compound; space group; case; theory; result; measured
zirconium nitride fluoride; F-43m; +1% uniaxial strain along [001], other dimensions held; HSE06@PBE; calculated energy band gap 4.83 eV; -
face-centered cubic titanium; -; -; DFT-LDA; "electronic density of states near the Fermi level (within about 0.2 eV) 1.593 states/eV per atom; average Fermi velocity 3.771 10⁵ m/s; unscreened plasma energy averaged over polarisation directions 6.393 eV; ρ × λ (directional average) 4.927 10⁻¹⁶ Ω m²; structural energy difference ΔE relative to the hcp phase 50.87 meV per atom"; Ti (P63/mmc): plasma energy 2.52 eV (Drude fit by eye to infrared optical constants)
LuYAl2O6; P4/mmm; -; HSE06@PBE; calculated energy band gap 4.78 eV; -
scandium aluminate; C2/m; -; rigid-ion Morse (force field); volume per atom 10.9 Å³/atom; ScAlO3 (Pnma): volume 9.30 Å³/atom (293 K, diffraction)